At the PET-OMat-S+D3(BJ) (machine-learned potential) level, NaLiCoAlO₄ (Cm) shows a B_0 of 143 GPa.
According to MACE-MPA-0+D3(BJ) (machine-learned potential), SeS5 (P1) (remark: doubtful: it relaxed to a cell whose proportions differ from the given one's by over 8%) has a B_0 of 12 GPa.
At the PET-MAD-S 1.6 (machine-learned potential) level, KGaF4 (I-4m2) shows a B_0 of 28 GPa.
At the PET-MAD-S 1.6+D3(BJ) (machine-learned potential) level, rock-salt CaSe (Fm-3m) shows a B_0 of 52 GPa. In the lab, it shows a bulk modulus of 51 GPa (equation of state).
According to WC, cubic perovskite CsHgF₃ has a B_0 of 58 GPa.
According to MACE-MPA-0 (machine-learned potential), CdHg₅S₅Se (P3m1) has a B_0 of 46 GPa.
According to PBEsol, WRuO4 (Cmmm) has a B_0 of 281 GPa.
At the PBE level, Ta₂NbCN₂ (Amm2) shows a B_0 of 292 GPa.
At the PBE level, L10 AgPd shows a B_0 of 126 GPa.
According to PET-OMat-S+D3(BJ) (machine-learned potential), Hf₂ZrS₄Se₂ (Cm) has a B_0 of 38 GPa.
At the PBE level, Cd₄TeSe₂S (P4̄2m) shows a B_0 of 43 GPa.
At the MACE-MPA-0 (machine-learned potential) level, Ta₂NbSi₆ (C222) shows a B_0 of 247 GPa.